First-principles data

According to SevenNet-0 (machine-learned potential), CdZn5S3O3 (space group P3m1) has a mean atomic volume of 16.9 A^3/atom. According to PBEsol, monoclinic GeCSi$_6$ (space group Pm) has a mean atomic volume of 17.4 A^3/atom. At the PBEsol level, Ti2Mo2CN3 (space group Imm2) shows a mean atomic volume of 9.8 A^3/atom. At the PET-OMAD-S (machine-learned potential) level, tetragonal tin diselenide (SnSe$_2$) (space group I$\bar{4}$2d) (remark: doubtful: it relaxed to a cell whose proportions differ from the given one's by over 8%) shows a mean atomic volume of 29.8 A^3/atom. As measured, SnSe2 (P-3m1) has a volume of 25.73 Å³/atom (diffraction). At the PBEsol level, TaTe4 (space group P4/mcc) shows a mean atomic volume of 28.7 A^3/atom. Experiment gives TaTe4 (P4cc) a volume of 28.89 Å³/atom (diffraction). At the optB88-vdW level, tetragonal ScAg$_2$ (space group I4/mmm) shows a mean atomic volume of 18.8 A^3/atom. At the PET-OMat-S (machine-learned potential) level, rhombohedral GaAlPSb (space group R3m) shows a mean atomic volume of 25.5 A^3/atom. At the PET-OMat-S (machine-learned potential) level, orthorhombic Ti$_2$SiGe (space group Pmmm) shows a mean atomic volume of 15.5 A^3/atom. At the PET-OMAD-S+D3(BJ) (machine-learned potential) level, monoclinic ScSbSeTe$_2$ (space group Cm) shows a mean atomic volume of 24.9 A^3/atom. At the r2SCAN level, wurtzite cadmium sulfide (space group P6$_3$mc) shows a mean atomic volume of 25.4 A^3/atom. Experimentally, it has a volume of 25.12 Å³/atom (diffraction). According to PBE, tetragonal CaFe$_2$PAs (space group I4mm) has a mean atomic volume of 15.5 A^3/atom. At the PBE level, thortveitite-type manganese pyrovanadate shows a mean atomic volume of 12.6 A^3/atom. When it is measured, the volume is 12.85 Å³/atom (diffraction). At the r2SCAN level, monoclinic In$_3$Ga$_5$Al$_2$Sb$_{10}$ (space group Pm) shows a mean atomic volume of 30.8 A^3/atom. According to LDA, trigonal GaAlNP (space group P3m1) has a mean atomic volume of 14.6 A^3/atom. At the EAM (force field) level, monoclinic TaW (space group P2/m) shows a mean atomic volume of 16.8 A^3/atom. At the AM05 level, cubic Si$_7$Ge (space group P$\bar{4}$3m) shows a mean atomic volume of 20.7 A^3/atom. At the r2SCAN level, wurtzite ZnS (space group P63mc) shows a mean atomic volume of 19.6 A^3/atom. In the lab, it shows a volume of 19.81 Å³/atom (diffraction). According to PET-OMat-S (machine-learned potential), trigonal ScGaAlN$_3$ (space group P3m1) has a mean atomic volume of 9.9 A^3/atom. At the PBE level, Na3AgO2 (space group R-3c) shows a mean atomic volume of 16.6 A^3/atom. In experiments on Na3AgO2 (Ibam), the volume is 14.74 Å³/atom (diffraction). According to LDA, LuTaO4 (space group Pc) has a mean atomic volume of 11.6 A^3/atom. In experiments on LuTaO4 (P2/c), the volume is 11.92 Å³/atom (diffraction). According to MACE-MPA-0+D3(BJ) (machine-learned potential), rhombohedral YScAl$_2$N$_4$ (space group R$\bar{3}$m) has a mean atomic volume of 10.4 A^3/atom. At the PBEsol level, orthorhombic BaSrTiSnO$_6$ (space group Pmmm) shows a mean atomic volume of 13.0 A^3/atom. According to MACE-MPA-0+D3(BJ) (machine-learned potential), Cs3RbAs4O8 (space group Pm) has a mean atomic volume of 22.0 A^3/atom. According to PBEsol, tetragonal ZnCdS$_2$ (space group P$\bar{4}$m2) has a mean atomic volume of 21.8 A^3/atom.